Computed values

Formula & Space group & Case & lab value & Functional & Longitudinal speed of sound in a polycrystal [km/s] & Transverse speed of sound in a polycrystal [km/s] & Elastic Debye temperature [K] \\
\hline
Na2AuSn & #216 & - & - & PET-OMAD-S (machine-learned potential) & 3.015 & 1.504 & 182.6 \\
rock-salt YN & - & - & - & GGA-PBEsol & 7.569 & 4.636 & 627.8 \\
rock-salt SrTe & Fm-3m & - & - & PET-OMAD-S (machine-learned potential) & 3.469 & 2.028 & 202.6 \\
α-Sn & Fd-3m & +3% biaxial strain in the (001) plane & unstrained Sn (I41/amd): transverse speed of sound = 1.67 km/s (polycrystal, 295 K); unstrained Sn (gray, Fd-3m): Debye temperature = 210 K; unstrained Sn (phase not stated): longitudinal speed of sound = 3.32 km/s (plate (bulk) velocity) & GGA-PBEsol & 3.423 & 1.944 & 195.3 \\
Ge5C3 & #215 & - & - & GFN1-xTB (tight binding) & 6.266 & 3.568 & 475.5 \\
coloradoite (HgTe) & - & at 4 GPa & HgTe (F-43m) at ambient pressure: longitudinal speed of sound = 2.76 km/s (298 K), Debye temperature = 142.8 K (from elastic constants, limit T to 0 K) & GGA-PBEsol & 3.027 & 1.200 & 127.5 \\
Al3InP4 & P-43m & - & - & PET-OMAD-S (machine-learned potential) & 6.462 & 3.492 & 416.9 \\
Na2Te & #225 & -3% uniaxial strain along [001] & - & GGA-PBEsol & 3.453 & 1.931 & 202.9 \\
L12 LaSn3 & - & - & Debye temperature = 205 K (calorimetric, experimental value quoted from Bucher et al.) & GGA-PBEsol & 3.720 & 2.056 & 228.8 \\
LuTl3 & Pm-3m & - & - & GGA-PBEsol & 2.455 & 1.133 & 129.9 \\
La6AlInN2 & #225 & - & - & GGA-PBEsol & 4.518 & 2.647 & 296.1 \\
antiperovskite Sr3NSb & - & +0.8% biaxial strain in the (111) plane & - & GGA-PBEsol & 4.584 & 2.888 & 314.2 \\
fluorite-type CuAl2 & #225 & - & CuAl2 (I4/mcm): Debye temperature = 402 K (single crystal, from elastic constants, pulse-echo-overlap elastic constants at 4.2 K) & PET-OMAD-S (machine-learned potential) & 6.406 & 3.592 & 475.6 \\
rock-salt InTe & - & - & InTe (I4/mcm): Debye temperature = 169 K (single crystal, calorimetric, T^3 term of the specific heat) & PET-OMAD-S (machine-learned potential) & 3.132 & 1.567 & 170.3 \\
erlichmanite (OsS2) & - & - & - & PET-OMAD-S (machine-learned potential) & 6.162 & 3.619 & 488.3 \\
cubic ZnSe & - & +2% biaxial strain in the (111) plane & unstrained ZnSe (F-43m): longitudinal speed of sound = 4.37 km/s, transverse speed of sound = 2.46 km/s, Debye temperature = 273 K & GGA-PBEsol & 4.279 & 2.336 & 273.1 \\